Simulation summary

LDA gives ScAuAl (P-62m) a calculated VBM–CBM gap of 0.00 eV.
ωB97X predicts that the rubidium lithium gallium hydride RbLi3Ga4H4 (Pm, #6) (remark: doubtful) has a calculated VBM–CBM gap of 4.29 eV.
LDA gives the cesium lanthanum lead oxide CsLaPb2O6 (P4/mmm, #123) a calculated VBM–CBM gap of 0.00 eV.
mTASK predicts that Zr2GeC MAX phase (P63/mmc) (+2.25% biaxial strain in the (0001) plane, other dimensions held) has a calculated VBM–CBM gap of 0.00 eV.
r²SCAN+rVV10 gives the Ta-W-Nb compound TaW5Nb (Fmm2, #42) a calculated VBM–CBM gap of 0.00 eV.
AM05 predicts that the sodium lithium gallium carbide Na3LiGa4C4 (P-6m2, #187) (remark: doubtful: the gap is so narrow that the bands may be crossed or inverted) has a calculated VBM–CBM gap of 0.13 eV.
SG4 gives the silver aluminum boride Ag3AlB8 (P6/mmm, #191) a calculated VBM–CBM gap of 0.00 eV.
HSE06 gives Ba2Sc2S5 (Ima2) (on the lattice of Ba2Lu2S5) a calculated VBM–CBM gap of 2.57 eV.
HSE06+D3(BJ) gives Ti2Sn3S6Se4 (P3m1, #156) a calculated VBM–CBM gap of 0.82 eV.
HSE06@PBE gives GeSiO4 (C2221, #20) (+1.5% (010) biaxial strain) a calculated VBM–CBM gap of 6.31 eV.
HSE06 gives YbLa2O4I (P4/mmm, #123) (+1% (001) biaxial strain) (remark: 4f levels left out) a calculated VBM–CBM gap of 3.94 eV.
HISS gives C8H16N2O8S2 (P-1) (-1.5% uniaxial strain along [001], other dimensions held) a calculated VBM–CBM gap of 5.39 eV.
HSE06 gives LiZn2ScO4 (Ama2) a calculated VBM–CBM gap of 4.23 eV.
When InSe (P63/mmc) at ambient pressure is measured, the band gap is 1.34 eV (single crystal, 17 K, optical absorption edge). GLLB-SC gives β-indium monoselenide (at p = 0.5 GPa) a calculated VBM–CBM gap of 1.11 eV.
HSE06 gives TiIrNi2Ge2 (P4mm) a calculated VBM–CBM gap of 0.00 eV.
In the lab, unstrained MgTiO3 (geikielite, R-3) shows a band gap of 3.7 eV. B3PW91 gives geikielite (MgTiO3) (R-3) (-4.5% uniaxial strain along [0001]) a calculated VBM–CBM gap of 5.47 eV.